DFT results

C$_{14}$H$_{24}$Pb$_2$ [C2/m] | rVV10 | CBM effective mass: 1.00 m_e
Zr$_3$W$_2$ [I4/mmm] | BLYP | average DOS within approximately ±0.2 eV of the Fermi level: 1.464 states/eV per atom
CoSc$_2$O [R$\bar{3}$m], -3% [0001] uniaxial strain | AM05 | calculated energy gap: 0.00 eV
NaCuSe [Cmme], +2% biaxial strain in the (001) plane, other dimensions held | DFT-r2SCAN (remark: doubtful: it relaxed to a cell whose proportions differ from the given one's by over 8%) | median energy of optical excitations: 5.249 eV | total energy per atom referenced to zero strain: 3.654 meV atom⁻¹ | average in-plane stress (tensile positive): 1.152 GPa
RbKCo4Te4 [C2/m], spins ferromagnetic | DFT-r2SCAN | average DOS within approximately ±0.2 eV of the Fermi level: 0.592 states/eV per atom | spin polarization near E$_F$: -16.10 % | maximum site-projected spin moment: 1.700 μB
Au$_8$InSn$_2$ [C2/m] | DFT-r2SCAN | formation energy: -0.02 eV/atom
Al$_3$MoRu$_2$ [P4/mmm], in the unit cell of Ti$_3$MoRu$_2$ | r²SCAN+rVV10 | average DOS within approximately ±0.2 eV of the Fermi level: 0.655 states/eV per atom
V$_3$WCo$_2$Ge$_3$ [Amm2] | DFT-PBEsol | formation energy: -0.26 eV/atom
SrRuO3 [Imma], +2% biaxial strain in the (010) plane | DFT-PBEsol | magnetization M: 0.36 μB/atom [experiment: unstrained SrRuO3 (orthorhombic perovskite, Pnma): saturation moment per atom 0.32 μB (single crystal, magnetization)]
TiS$_2$ [R$\bar{3}$m], under 2 GPa | r²SCAN+D3(BJ) | a-axis length: 3.374 Å | cell parameter along the c axis: 18.05 Å | density: 3.136 g/cm^3 | ⟨d$_{NN}$⟩: 2.403 Å | minimum first-shell coordination distance d$_{min}$ of Ti: 2.403 Å | maximum first-shell bond length around titanium: 2.403 Å [experiment: TiS2 (P-3m1) at ambient pressure: density 3.22 g/cm³ (approximate)]
AuAg$_2$Te$_2$ [C2/m], under biaxial strain of +2.4% in the (010) plane | mBEEF | calculated energy gap: 0.00 eV
ordered TaSnS$_{3.5}$Se$_{0.5}$ [P3m1] | DFT (LDA) | average DOS within approximately ±0.4 eV of the Fermi level: 0.318 states/eV per atom
SrPd$_2$O$_6$ [P$\bar{3}$1m] | DFT-PBEsol | lowest Γ-point phonon frequency excluding acoustic modes (imaginary reported as negative): 119.3 cm⁻¹
Ga$_4$B$_3$N$_6$P [R3m] | DFT-r2SCAN | harmonic average of the effective mass of holes over crystal directions: 0.387 m_e
Ga$_5$H$_9$ [I4mm], under 1 GPa | HSE06+D3 | atomic volume: 15.1 A^3/atom
Sc$_5$AgS$_8$ [F$\bar{4}$3m], under biaxial strain of +1% in the (111) plane | DFT-HSE06 | atomic volume: 22.3 A^3/atom
C12H16Cl2AuN4O2 [P-1, No. 2] | DFT-r2SCAN (remark: doubtful: it includes the strain energy of another functional's geometry) | formation energy: -0.19 eV/atom
TaAu$_2$Pd [Pmmn] | MN12-L | average DOS within approximately ±0.2 eV of the Fermi level: 0.535 states/eV per atom
ordered Hf$_{0.5}$Ti$_{0.5}$O$_2$ [P4/nmm] | DFT-r2SCAN | calculated lowest direct band-gap energy E$_{dir}$: 1.705 eV
CaBiAsO$_6$ [P312] | HSE12 | calculated energy gap: 3.86 eV
SiClF$_3$ [Cmc2$_1$], under 3 GPa | M06 | calculated lowest direct band-gap energy E$_{dir}$: 8.879 eV
EuSe$_2$ [I4/mmm] | DFT-PBEsol | spin polarization near E$_F$: 91.27 % | maximum site-projected spin moment: 6.335 μB | ΔE (vs. P4/nmm phase): 14.65 meV atom⁻¹
CsOsF$_6$ [R$\bar{3}$m], -0.5% [1$\bar{1}$00] uniaxial strain | OFR2 | maximum site-projected spin moment: 2.154 μB
MnIrNiAl [Pmmm] | DFT (LDA) | magnetocrystalline anisotropy energy (positive for an easy axis): -0.884 meV atom⁻¹ | uniaxial magnetocrystalline anisotropy constant K$_u$ (positive for easy axis): -11.45 MJ/m³ | local orbital moment on the most magnetic species: 0.034 μB | ν (Hill average): 0.333 | polycrystalline longitudinal elastic wave velocity v$_l$: 5.496 km/s | aggregate shear-wave velocity V$_S$: 2.748 km/s